(NH4)3Zr2(SO4)F9·2H2O (C2/m): theory against experiment

Volume: calculated: r2SCAN+rVV10 8.7 Å³/atom | lab: 9.04 Å³/atom (diffraction)